Calculated properties

[r2SCAN] EuMo₂Ge₂N [P4/mmm]: magnetization M = 1.07 μB/atom
[r²SCAN+rVV10] CoVTe4 [P2/m]: magnetization M = 0.00 μB/atom
[r²SCAN+rVV10] CsPuGeS₃ [P2₁/m]: magnetization M = 0.83 μB/atom
[r2SCAN] Cs₄RbCd₃F₁₂ [Im-3m]: magnetization M = 0.05 μB/atom
[r2SCAN] Y₆Co₂Sb [Immm]: magnetization M = 0.00 μB/atom
[r2SCAN] ScMn₁₂ [I-4m2]: magnetization M = 0.00 μB/atom
[r2SCAN] Fe₆BP [C2]: magnetization M = 1.81 μB/atom
[r2SCAN] Mg₃CoNi₂ [Fd-3m]: magnetization M = 0.41 μB/atom
[r2SCAN] Gd₃AuO₆ [P-1]: magnetization M = 0.00 μB/atom
[r²SCAN+rVV10] Li2YPuTe4 [P2/m]: magnetization M = 0.00 μB/atom
[r²SCAN+U] Pb₃V₄O₃F₁₉ [Cc]: magnetization M = 0.03 μB/atom
[r2SCAN] Ba₂UVS₆ [Fm-3m]: magnetization M = 0.30 μB/atom
[r2SCAN] Fe₃CoPt₄ [Pmma]: magnetization M = 1.64 μB/atom
[r2SCAN] CoRuRh₂ [P4/mmm]: magnetization M = 0.65 μB/atom
[r²SCAN+U+rVV10] Tl₂InTiBr₆ [P-1]: magnetization M = 0.10 μB/atom
[r²SCAN+U] Th₃PuO₈ [R-3m]: magnetization M = 0.33 μB/atom
[r²SCAN+rVV10] Ca₆PtSb₂ [P-62m]: magnetization M = 0.08 μB/atom
[r²SCAN+U+rVV10] KLi₂TiCl₆ [P-1]: magnetization M = 0.10 μB/atom
[r²SCAN+U] CaVF₅ [C2/c]: magnetization M = 0.00 μB/atom
[r²SCAN+rVV10] GdBiTe3 [R3m]: magnetization M = 0.00 μB/atom
[r2SCAN] SrRuOsO₆ [P312]: magnetization M = 0.00 μB/atom
[r2SCAN] Mn₃Ni₉Ga₃Al [Pm-3m]: magnetization M = 0.95 μB/atom
[r2SCAN] MnFeAl₂ [I4/mmm]: magnetization M = 0.00 μB/atom; vs measured: MnFeAl2 (alloy, Pm-3m): saturation moment per atom 0.44 μB (2 K, SQUID)
[r²SCAN+U] Ag₂NiGaF₈ [P2/m]: magnetization M = 0.25 μB/atom